{"formula": "orthorhombic Ta₂W", "sg": "#69", "xc": "GGA-PBEsol", "V/N [A^3/atom]": 16.9}
{"formula": "trigonal yttrium oxyselenide", "sg": "#164", "xc": "GGA-PBE", "V/N [A^3/atom]": 17.6}
{"formula": "tetragonal ZrMoO₅", "sg": "#107", "xc": "SevenNet-l3i5 (machine-learned potential)", "V/N [A^3/atom]": 20.2}
{"formula": "Ba2OS", "sg": "R-3m", "xc": "GGA-PBEsol", "V/N [A^3/atom]": 25.6}
{"formula": "trigonal ordered Mg₀.₅Zn₀.₅O", "sg": "#156", "xc": "MACE-MPA-0 (machine-learned potential)", "V/N [A^3/atom]": 12.3}
{"formula": "rhombohedral Mg₂AsCl", "sg": "#160", "case": "+1.5% equibiaxial strain in (0001)", "xc": "PET-OMat-S+D3(BJ) (machine-learned potential)", "V/N [A^3/atom]": 25.7}
{"formula": "orthorhombic ordered Ga₀.₆Al₀.₄P₀.₄Sb₀.₆", "sg": "#44", "xc": "PBE+D3", "V/N [A^3/atom]": 25.8}
{"formula": "CsCu2Br3", "sg": "Cmcm", "xc": "PET-OMat-S (machine-learned potential)", "V/N [A^3/atom]": 30.7, "lab value": "volume = 29.52 Å³/atom (diffraction)"}
{"formula": "fluorite-type CoSi2", "sg": "Fm-3m", "xc": "LAK", "V/N [A^3/atom]": 12.7, "lab value": "volume = 12.87 Å³/atom (diffraction)"}
{"formula": "tetragonal FeNi₃", "sg": "#139", "xc": "CHGNet 0.3.0 (machine-learned potential)", "V/N [A^3/atom]": 11.0, "lab value": "FeNi3 (Pm-3m): volume = 11.14 Å³/atom (diffraction)"}
{"formula": "rhombohedral Y₃Pd₄", "sg": "#148", "case": "at p = 1 GPa", "xc": "MEAM (force field)", "V/N [A^3/atom]": 20.1}
{"formula": "hexagonal LaFeNi₄", "sg": "#187", "case": "+1.2% equibiaxial strain in (11-20)", "xc": "GGA-PBEsol", "V/N [A^3/atom]": 14.1}
{"formula": "monoclinic ordered Mg₀.₇₅Zn₀.₂₅O", "sg": "#12", "xc": "GGA-PBE", "V/N [A^3/atom]": 9.7}
{"formula": "D022 tantalum trialuminide", "xc": "r²SCAN", "V/N [A^3/atom]": 15.7, "lab value": "volume = 15.75 Å³/atom (293 K, diffraction)"}
{"formula": "trigonal SnSi₂", "sg": "#164", "xc": "GFN1-xTB (tight binding)", "V/N [A^3/atom]": 25.3}
{"formula": "cubic germanium monoselenide", "sg": "#216", "xc": "LDA", "V/N [A^3/atom]": 29.1, "lab value": "GeSe (Pnma): volume = 22.91 Å³/atom (diffraction)"}